Calculated properties

WC run on Hf2ZrSiC4 (P3m1), neutral Hf-on-Zr antisite, 32-atom cell finished: computed widest gap near the Fermi level = 0.970 eV, computed gap between filled and empty levels = 0.970 eV
MACE-MPA-0 (machine-learned potential) run on Fe2Hf3Si4 (C2/m) (remark: without LO-TO splitting) finished: highest zone-center phonon frequency = 422 cm-1
DFT (r2SCAN) run on Sc₂ZrAl₆ (P6/mmm), Ti_Zr, on 1 of 6 sublattice sites finished: density of states within about 0.4 eV of the Fermi level = 0.362 states/eV per atom
r2SCAN0 run on ilmenite-type zinc metastannate, Se_Zn, on 1 of 8 sublattice sites (remark: doubtful) finished: computed widest gap near the Fermi level = 2.691 eV; vs experiment: undoped ZnSnO3 (R-3): band gap = 3.7 eV (powder, optical absorption)
hybrid DFT (HSE06) run on MgFeRhPt (F-43m), (110) surface, 4.3 Å film finished: net magnetic moment = 1.15 μB/atom
DFT-PBEsol run on Ti₁₂Zn₂AlGa (Fm-3) finished: density of states within about 0.4 eV of the Fermi level = 1.163 states/eV per atom, energy of mixing from Ti6ZnGa and Ti6ZnAl in the Pm-3 structure = -0.073 meV/atom
hybrid DFT (HSE06) run on TiMo3 (Fm-3m) (remark: doubtful: it includes the strain energy of another functional's geometry) finished: formation energy = -0.07 eV/atom
DFT (r2SCAN) run on Hf5S8Se2, sheet finished: computed widest gap near the Fermi level = 1.427 eV, computed gap between filled and empty levels = 1.427 eV